DFT results

Formula  Space group  Case  Method  Remark  Result  measured
hexagonal Hf6CuTe2  P-62m  -  PET-MAD-S 1.6 (machine-learned potential)  -  K0 123 GPa  -
ScPt2Si2  I4/mmm  -  optB86b-vdW+U+SOC  -  density of states within about 0.2 eV of the Fermi energy 0.535 states/eV per atom  -
orthorhombic YPtAlGe  Cmcm  under biaxial strain of -1.5% in the (001) plane  PBEsol  -  density of states within about 0.2 eV of the Fermi energy 0.456 states/eV per atom; strain-induced change in total energy 4.388 meV atom⁻¹; average in-plane stress (tensile positive) -2.631 GPa  -
cubic GaGeBi2  Fm-3m  -  PBEsol  -  heat of formation 0.17 eV/atom  -
monoclinic Y4SnAsS2  P2/m  fixed Y4SnSbS2 cell  PET-OMAD-S (machine-learned potential)  -  isotropic shear modulus μ (Hill approximation) 36.46 GPa; VRH-averaged elastic modulus E 92.04 GPa; Poisson's ratio νH in the Hill approximation 0.262; isotropic aggregate VP 4.652 km s⁻¹; isotropic aggregate VS 2.642 km s⁻¹; elastic-constant Debye temperature TD 301.6 K  -
tetragonal PbZn4S3Te2  I4/mmm  -  r2SCAN  -  theoretical density 6.283 g/cm3; mean nearest-neighbor separation 2.584 Å; cell parameter a 3.960 Å; lattice parameter c 27.65 Å; avg. NN distance at the Zn site (6 neighbors) 2.792 Å  -
tetragonal CuAl2 (copper dialuminide)  I4/mmm  -  r2SCAN  -  density of states within about 0.2 eV of the Fermi energy 0.331 states/eV per atom; mean Fermi velocity ⟨vF⟩ 11.71 10⁵ m/s; isotropic shear modulus μ (Hill approximation) 29.30 GPa; VRH-averaged elastic modulus E 80.77 GPa; Poisson's ratio νH in the Hill approximation 0.378  CuAl2 (I4/mcm): shear modulus = 41.4 GPa (4.2 K, ultrasonic pulse-echo), Poisson's ratio = 0.34 (4.2 K, ultrasonic pulse-echo); CuAl2 (body-centred tetragonal, I4/mcm): Young's modulus = 105 GPa
monoclinic CoPSe (cobalt phosphoselenide)  P21/c  -  PBEsol  without LO-TO splitting  maximum zone-center phonon frequency (no LO-TO splitting) 430 cm^-1  -
trigonal BaSr2Ti3O9  P-3m1  +0.8% [11-20] uniaxial strain  SevenNet-0 (machine-learned potential)  -  strain-induced change in total energy 0.616 meV atom⁻¹; σ (uniaxial, tension positive) 1.968 GPa  -
trigonal InGaWO6  P-31c  -1.5% strain along [0001], no Poisson relaxation  HSE06  -  calculated Eg (direct) 4.307 eV; strain-induced change in total energy 2.079 meV atom⁻¹; σ (uniaxial, tension positive) -3.423 GPa  -
orthorhombic HfTiCr4  Pmma  -4.5% [100] uniaxial strain  r2SCAN  -  density of states within about 0.4 eV of the Fermi energy 0.638 states/eV per atom; strain-induced change in total energy 18.09 meV atom⁻¹; σ (uniaxial, tension positive) -8.921 GPa  -
tetragonal BeNa2GeO4  I-4  fixed BeAg2GeO4 cell  SevenNet-0 (machine-learned potential)  -  K0 70 GPa  -
tetragonal Ge5S2SeTe2  I4mm  -  LAK  doubtful  strong-absorption onset (α = 10 μm⁻¹) 0.947 eV  -
rhombohedral Re2CrMn3  R-3m  -  r2SCAN  -  elastic modulus C33 597.0 GPa; elastic modulus C44 171.1 GPa; Poisson's ratio νH in the Hill approximation 0.289; isotropic aggregate VP 6.460 km s⁻¹; isotropic aggregate VS 3.520 km s⁻¹; elastic-constant Debye temperature TD 512.8 K  -
hexagonal ScAs (scandium arsenide)  P63/mmc  -  LDA  doubtful: it includes the strain energy of another functional's geometry  heat of formation -1.34 eV/atom  ScAs (NaCl structure, Fm-3m): formation enthalpy = -65.2 kcal/mol
tetragonal Al3PAs2  I-4m2  fixed Ga3PAs2 cell  MN15  -  calculated energy gap 3.24 eV  -